## hexagonal Sn2Cu3Au3 (P-6m2), (0001) in-plane biaxial strain of -1%
r2SCAN results
V/N: 16.8 Å3/atom

## monoclinic ordered TaS0.75Se1.25 (Pm), (001) in-plane biaxial strain of -0.5%
optB88-vdW results
remark: doubtful
electronic density of states near the Fermi level (within about 0.4 eV): 0.626 states/eV per atom

## hexagonal AlInO3 (P63/mmc)
PBE results
directional harmonic mean hole mass ⟨1/mh*⟩⁻¹: 1.478 mₑ

## tetragonal AgSe3 (P4/mmm)
PET-OMAD-S (machine-learned potential) results
V/N: 21.8 Å3/atom

## orthorhombic WO3 (Cmcm), (010) in-plane biaxial strain of +1.6%
vdW-DF-cx results
me*: 0.32 mₑ
lab value: unstrained WO3 (P21/c): electron mass = 0.9 m_e (298 K, approximate value)

## monoclinic TiZrHfN3 (C2/m), +1% biaxial strain parallel to (001), zero out-of-plane strain
PET-OMat-S (machine-learned potential) results
E(ε) − E(0): 3.560 meV per atom
average in-plane stress (σxx + σyy)/2 (tensile > 0): 5.022 GPa

## Sb2SiO5 (Imm2)
PBE+D3(BJ) results
directional harmonic mean hole mass ⟨1/mh*⟩⁻¹: 2.286 mₑ

## rock salt TaC
PBEsol results
unit-cell parameter a: 4.439 angstrom
mass density: 14.65 g/cm³
mean nearest-neighbour (NN) spacing: 2.220 angstrom
lab value: a = 4.455 Å, density = 14.5 g/cm³ (fcc)

## trigonal HfTi2CN2 (P3m1), (0001) in-plane biaxial strain of +1%
WC results
calculated Eg: 0.00 eV

## orthorhombic CoRu3 (Imm2)
PBEsol results
V/N: 12.6 Å3/atom

## W2NbS6, two-dimensional structure, in-plane strain: +2%, biaxial
PBEsol results
mean nearest-neighbour (NN) spacing: 2.414 angstrom
out-of-plane distance between the outermost atoms: 3.083 angstrom
shortest center-to-vertex distance in the W coordination polyhedron: 2.406 angstrom
distance from tungsten to the furthest atom in its first coordination sphere: 2.419 angstrom

## rhombohedral BiTlS2 (R-3m), -2.4% [11-20] uniaxial strain
PBEsol results
average Poisson strain: 0.791 %